crystal & space group & case & method & remark & result & expt. \\
\hline
CSn$_3$Zr$_5$ & P6$_3$/mcm, no. 193 & Sb atom occupying a Sn lattice site, 1 in 12 & r2SCAN & - & unit-cell parameter a 8.474 Å; c-axis lattice parameter 5.849 Å; mean dopant-site bond length (CN = 13) 3.212 Å; ΔV$_{atom}$/V$_{atom}$ -0.180 % & - \\
ordered GaAs$_{0.75}$Sb$_{0.25}$ & Cm, no. 8 & Bi atom occupying a Sb lattice site (site 2 of 2), 1 in 6 & r2SCAN & - & unit-cell parameter a 7.097 Å; b-axis length 4.097 Å; c-axis lattice parameter 26.93 Å; mean dopant-site bond length (CN = 4) 2.654 Å; ΔV$_{atom}$/V$_{atom}$ 0.446 % & - \\
MoO$_3$-II & - & - & r2SCAN+rVV10 & - & unit-cell parameter a 3.906 Å; b-axis length 3.677 Å; c-axis lattice parameter 7.078 Å; conventional unit-cell parameter β 103.5 ° & a = 3.954, b = 3.687, c = 7.095 Å (on the paper's own axes) \\
Al$_4$O$_7$Sn & Pmn2$_1$, no. 31 & S atom occupying an O lattice site (site 4 of 4), 1 in 28 & HSE06 & - & unit-cell parameter a 12.74 Å; b-axis length 5.229 Å; c-axis lattice parameter 5.113 Å; mean dopant-site bond length (CN = 3) 2.227 Å; ΔV$_{atom}$/V$_{atom}$ 3.337 % & - \\
As$_{18}$BiIn$_{17}$ & R3m, no. 160 & - & r2SCAN & - & unit-cell parameter a 13.01 Å; c-axis lattice parameter 21.36 Å & - \\
CaLa$_5$ & P4/mmm, no. 123 & Zr atom occupying a Ca lattice site, 1 in 4 & r2SCAN & - & unit-cell parameter a 3.795 Å; c-axis lattice parameter 15.34 Å; mean dopant-site bond length (CN = 12) 3.608 Å; ΔV$_{atom}$/V$_{atom}$ -3.409 % & - \\
wurtzite-stannite CdCu$_2$GeS$_4$ & Pmn2$_1$, no. 31 & Au atom occupying a Cd lattice site, 25% Au & r2SCAN & - & unit-cell parameter a 7.663 Å; b-axis length 6.509 Å; c-axis lattice parameter 6.298 Å; mean dopant-site bond length (CN = 4) 2.498 Å; ΔV$_{atom}$/V$_{atom}$ -0.799 % & - \\
δ-AuSn & P6$_3$/mmc, no. 194 & Ir atom occupying a Sn lattice site, 1 in 16 & r2SCAN & - & unit-cell parameter a 4.297 Å; c-axis lattice parameter 5.652 Å; mean dopant-site bond length (CN = 6) 2.747 Å; ΔV$_{atom}$/V$_{atom}$ -1.759 % & - \\
LiN$_2$V & I$\bar{4}$2d, no. 122 & Hg atom occupying a Li lattice site, 1 in 8 & r2SCAN & - & unit-cell parameter a 4.674 Å; c-axis lattice parameter 8.482 Å; mean dopant-site bond length (CN = 4) 2.240 Å; ΔV$_{atom}$/V$_{atom}$ 3.063 % & - \\
tetragonal SrHfO3 & I4/mcm & Au substituting for Hf, 1 in 8 & r2SCAN & - & unit-cell parameter a 5.755 Å; c-axis lattice parameter 8.237 Å; mean dopant-site bond length (CN = 6) 2.086 Å; ΔV$_{atom}$/V$_{atom}$ -0.246 % & - \\
ilmenite-type CuO$_3$V & R$\bar{3}$, no. 148 & Rh atom occupying a Cu lattice site, 1 in 8 & r2SCAN & - & unit-cell parameter a 4.947 Å; c-axis lattice parameter 14.01 Å; mean dopant-site bond length (CN = 6) 2.061 Å; ΔV$_{atom}$/V$_{atom}$ 0.337 % & - \\
hexagonal B$_2$Ta & - & Ti atom occupying a Ta lattice site, 1 in 8 & r2SCAN & - & unit-cell parameter a 3.087 Å; c-axis lattice parameter 3.297 Å; mean dopant-site bond length (CN = 12) 2.410 Å; ΔV$_{atom}$/V$_{atom}$ -0.819 % & - \\
Ca$_2$LaO$_6$Ta & R$\bar{3}$, no. 148 & Mo atom occupying a Ta lattice site, 1 in 7 & r2SCAN & - & unit-cell parameter a 5.928 Å; c-axis lattice parameter 14.20 Å; mean dopant-site bond length (CN = 6) 1.982 Å; ΔV$_{atom}$/V$_{atom}$ -0.334 % & - \\
GaMn$_2$Ta & Fm$\bar{3}$m, no. 225 & - & PBEsol & - & unit-cell parameter a 5.915 Å & - \\
Ti3CrCN3 & R3m & - & PBEsol & - & unit-cell parameter a 2.986 Å; c-axis lattice parameter 28.63 Å & - \\
CdInGaO4 & Cm & - & HSE06 & - & unit-cell parameter a 10.85 Å; b-axis length 6.171 Å; c-axis lattice parameter 6.387 Å & - \\
Cr$_5$CsS$_8$ & C2/m, no. 12 & Cl atom occupying a S lattice site (site 1 of 4), 6.25% Cl & r2SCAN & not the ground state & unit-cell parameter a 18.15 Å; b-axis length 3.521 Å; c-axis lattice parameter 8.862 Å; mean dopant-site bond length (CN = 4) 2.542 Å; ΔV$_{atom}$/V$_{atom}$ 0.973 % & - \\
Sr3ZnIn & Cmcm & - & r2SCAN & - & unit-cell parameter a 5.724 Å; b-axis length 22.22 Å; c-axis lattice parameter 5.719 Å; crystallographic density D$_x$ 4.046 g cm⁻³; avg. NN distance r$_{NN}$ 3.417 Å; separation of the closest pair of atoms 3.398 Å & - \\
InSn$_3$ & P$\bar{6}$m2, no. 187 & - & PBEsol & - & unit-cell parameter a 3.280 Å; c-axis lattice parameter 11.22 Å; crystallographic density D$_x$ 7.478 g cm⁻³; avg. NN distance r$_{NN}$ 3.280 Å; separation of the closest pair of atoms 3.280 Å & - \\
ordered V$_3$Sn$_{0.25}$Ge$_{0.75}$ & Pmmm, no. 47 & As atom occupying a Ge lattice site (site 2 of 2), 1 in 6 & r2SCAN & - & unit-cell parameter a 4.769 Å; b-axis length 4.803 Å; c-axis lattice parameter 9.559 Å; mean dopant-site bond length (CN = 12) 2.653 Å; ΔV$_{atom}$/V$_{atom}$ -0.216 % & - \\
PtAu & P63/mmc & - & r2SCAN & - & unit-cell parameter a 2.810 Å; c-axis lattice parameter 9.559 Å & - \\
HfMgZn$_2$ & Fm$\bar{3}$m, no. 225 & In atom occupying a Zn lattice site, 1 in 16 & r2SCAN & - & unit-cell parameter a 6.533 Å; mean dopant-site bond length (CN = 8) 2.921 Å; ΔV$_{atom}$/V$_{atom}$ 1.740 % & - \\
BaCaSb$_2$Zn & Cmc2$_1$, no. 36 & Te atom occupying a Sb lattice site (8-fold site), 1 in 12 & r2SCAN & - & unit-cell parameter a 4.688 Å; b-axis length 18.32 Å; c-axis lattice parameter 7.393 Å; mean dopant-site bond length (CN = 8) 3.312 Å; ΔV$_{atom}$/V$_{atom}$ 0.259 % & - \\
thorium brannerite (O$_6$ThTi$_2$) & - & - & r2SCAN & - & unit-cell parameter a 9.852 Å; b-axis length 3.823 Å; c-axis lattice parameter 7.049 Å; crystallographic density D$_x$ 6.065 g cm⁻³; avg. NN distance r$_{NN}$ 1.937 Å; conventional unit-cell parameter β 119.1 ° & a = 9.822, b = 3.824, c = 7.036 Å (on the paper's own axes), density = 6.08 g/cm³ (β, brannerite, single crystal, from lattice constants, X-ray) \\
Ta4Pt & I4/m & Pd substituting for Pt, 1 in 5 & r2SCAN & - & unit-cell parameter a 7.142 Å; c-axis lattice parameter 3.407 Å; mean dopant-site bond length (CN = 14) 3.021 Å; ΔV$_{atom}$/V$_{atom}$ 0.037 % & - \\
CaGa$_4$O$_7$ & C2/c, no. 15 & In atom occupying a Ga lattice site (site 2 of 2), 1 in 8 & r2SCAN & - & unit-cell parameter a 13.15 Å; b-axis length 9.240 Å; c-axis lattice parameter 5.675 Å; mean dopant-site bond length (CN = 4) 2.038 Å; ΔV$_{atom}$/V$_{atom}$ 2.832 % & - \\
CaHgO$_2$ & R$\bar{3}$m, no. 166 & - & HSE06 & - & unit-cell parameter a 3.603 Å; c-axis lattice parameter 18.65 Å; crystallographic density D$_x$ 6.480 g cm⁻³; avg. NN distance r$_{NN}$ 2.061 Å; separation of the closest pair of atoms 1.956 Å & - \\
AgAu$_5$Sb & P4/mmm, no. 123 & - & r2SCAN & - & unit-cell parameter a 4.079 Å; c-axis lattice parameter 8.284 Å & - \\
Cl$_6$LiRbTe & P312, no. 149 & - & r2SCAN & - & unit-cell parameter a 6.645 Å; c-axis lattice parameter 7.358 Å & - \\
BeLi$_2$Sn & F$\bar{4}$3m, no. 216 & - & HSE06 & - & unit-cell parameter a 6.167 Å; crystallographic density D$_x$ 4.011 g cm⁻³; avg. NN distance r$_{NN}$ 2.670 Å; average bond length from Sn to its 8 closest atoms 2.670 Å & - \\
CuInSiTe$_4$ & I$\bar{4}$, no. 82 & - & r2SCAN & - & unit-cell parameter a 6.244 Å; c-axis lattice parameter 11.36 Å & - \\
Hf$_3$MoV$_8$ & Cm, no. 8 & - & r2SCAN & - & unit-cell parameter a 8.729 Å; b-axis length 5.040 Å; c-axis lattice parameter 8.997 Å & - \\